{"formula": "N2 Si1 Zn1", "sg": "No. 156", "case": "(112̄0)-oriented surface, 7.7 Å thick layer", "xc": "PBE", "E_vac − E_VBM [eV]": 5.19}
{"formula": "Mg1 O1", "case": "thin film exposing the (101̄0) face, with a thickness of about 12 Å", "xc": "r2SCAN", "E_vac − E_VBM [eV]": 5.48}
{"formula": "ZnCdO2", "sg": "P4/mmm", "case": "(110) surface, 4.5 Å film", "xc": "r2SCAN+D4", "E_vac − E_VBM [eV]": 4.72}
{"formula": "O4 Sc1 Ta1", "sg": "No. 2", "case": "(010)-oriented surface, 15.3 Å thick layer", "xc": "PBEsol", "E_vac − E_VBM [eV]": 3.66}
{"formula": "ZrSSe", "sg": "P63mc", "case": "sheet, 2 layers", "xc": "r2SCAN", "remark": "doubtful", "E_vac − E_VBM [eV]": 6.43}
{"formula": "Cr1 O4 Ta1", "sg": "No. 109", "case": "(110)-oriented surface, 9.3 Å thick layer", "xc": "r2SCAN", "E_vac − E_VBM [eV]": 6.78}
{"formula": "SnSi2C3", "sg": "Imm2", "case": "(100) surface, 6.5 Å film", "xc": "PBE", "E_vac − E_VBM [eV]": 5.13}
{"formula": "S3 Se2 Zn5", "sg": "No. 160", "case": "(112̄0)-oriented surface, 3.9 Å thick layer", "xc": "PBE", "E_vac − E_VBM [eV]": 5.87}
{"formula": "Bi3 S2 Sb1 Se3 Te1", "sg": "No. 8", "case": "two-dimensional structure, 2-layer slab", "xc": "HSE06@PBE", "remark": "doubtful", "E_vac − E_VBM [eV]": 6.12}
{"formula": "chalcopyrite CuTlSe₂", "case": "(110)-oriented surface, 6.2 Å thick layer", "xc": "revPBE", "E_vac − E_VBM [eV]": 4.83}
{"formula": "Bi2 Sb2 Se3 Te3", "sg": "No. 8", "case": "two-dimensional structure, 2-layer slab", "xc": "r2SCAN+D3(BJ)", "remark": "doubtful", "E_vac − E_VBM [eV]": 5.64}
{"formula": "H2 O6 P2 Zr1", "case": "neutral P-site vacancy (VP) in a sheet, simulation box of 33 atoms", "xc": "PBE", "remark": "doubtful", "E_vac − E_VBM [eV]": 5.78}
{"formula": "B1 In1 P2", "sg": "No. 160", "case": "(112̄0)-oriented surface, 5.4 Å thick layer", "xc": "PBE", "E_vac − E_VBM [eV]": 4.11}
{"formula": "Cu1 In1 Se2", "sg": "No. 160", "case": "(112̄0)-oriented surface, 6.1 Å thick layer", "xc": "PBEsol", "E_vac − E_VBM [eV]": 4.86, "measured": "Cu1 In1 Se2 (I-42d): ionisation energy = 5.65 eV (single crystal, (011) face, photoelectron spectroscopy)"}
{"formula": "InY2AlN4", "sg": "P3m1", "case": "(11-20) surface, 9.0 Å film", "xc": "PBEsol", "E_vac − E_VBM [eV]": 3.78}
{"formula": "Al1 As3 Ga1 In1", "sg": "No. 156", "case": "(112̄0)-oriented surface, 8.2 Å thick layer", "xc": "r2SCAN", "E_vac − E_VBM [eV]": 5.35}
{"formula": "WZ InP", "case": "(101̄0)-oriented surface, 7.1 Å thick layer", "xc": "HSE06@PBE", "E_vac − E_VBM [eV]": 5.52, "measured": "InP (F-43m): ionisation energy = 5.7 eV (photoemission threshold)"}
{"formula": "K1 Na2 S4 Sb1", "sg": "No. 121", "case": "(001)-oriented surface, 7.8 Å thick layer", "xc": "PBEsol", "E_vac − E_VBM [eV]": 6.22}
{"formula": "ZnTe", "sg": "F-43m", "case": "(110) surface, 17.2 Å film", "xc": "PBE", "E_vac − E_VBM [eV]": 5.08, "measured": "ionisation energy = 5.76 eV ((110) face)"}
{"formula": "In1 Sb1", "case": "thin film exposing the (110) face, with a thickness of about 14 Å", "xc": "PBEsol+D3(BJ)", "E_vac − E_VBM [eV]": 4.44}
{"formula": "Al2 Ga2 Ge1 O8", "sg": "No. 12", "case": "(001)-oriented surface, 22.9 Å thick layer", "xc": "WC", "E_vac − E_VBM [eV]": 6.76}
{"formula": "In4 S1 Te3", "case": "two-dimensional structure", "xc": "PBE+D3(BJ)", "remark": "doubtful", "E_vac − E_VBM [eV]": 5.11}
{"formula": "Sb2Se3", "sg": "Pnma", "case": "sheet, 2 layers", "xc": "LDA", "E_vac − E_VBM [eV]": 5.04, "measured": "Sb2Se3 (orthorhombic, Pbnm setting, Pnma): ionisation energy = 5.13 eV ((100) face, XPS valence band edge and secondary electron cut-off)"}
{"formula": "Br1 I1 Pb1", "sg": "No. 156", "case": "two-dimensional structure, 1-layer slab", "xc": "rev-vdW-DF2", "remark": "doubtful", "E_vac − E_VBM [eV]": 6.98}
{"formula": "low cristobalite (SiO₂)", "case": "(001)-oriented surface, 7.0 Å thick layer", "xc": "HSE06@PBE", "E_vac − E_VBM [eV]": 9.45, "measured": "SiO2 (amorphous): ionisation energy = 9.4 eV"}
{"formula": "tetragonal SiS₂", "sg": "No. 122", "case": "(110)-oriented surface, 8.0 Å thick layer", "xc": "PBEsol+D3(BJ)", "E_vac − E_VBM [eV]": 6.76}
{"formula": "beta-Zr₂N₂S", "case": "(112̄0)-oriented surface, 5.4 Å thick layer", "xc": "LDA", "E_vac − E_VBM [eV]": 6.42}
{"formula": "As1 Hg1 K1", "sg": "No. 194", "case": "(112̄0)-oriented surface, 9.0 Å thick layer", "xc": "PBE+D3", "E_vac − E_VBM [eV]": 3.82}
{"formula": "Ga1 N2 Sc1", "sg": "No. 156", "case": "(112̄0)-oriented surface, 10.1 Å thick layer", "xc": "r2SCAN", "E_vac − E_VBM [eV]": 4.46}
{"formula": "Cd1 Pb3 Te4", "sg": "No. 12", "case": "(100)-oriented surface, 21.9 Å thick layer", "xc": "HSE06@PBE", "E_vac − E_VBM [eV]": 4.35}
{"formula": "SrCaF4", "sg": "P4/mmm", "case": "(101) surface, 9.7 Å film", "xc": "PBEsol", "E_vac − E_VBM [eV]": 7.81}
{"formula": "Hf2 S4 Te2 Zr1", "case": "neutral Zr antisite on the Hf site (ZrHf) in a sheet, simulation box of 36 atoms", "xc": "r2SCAN", "E_vac − E_VBM [eV]": 5.88}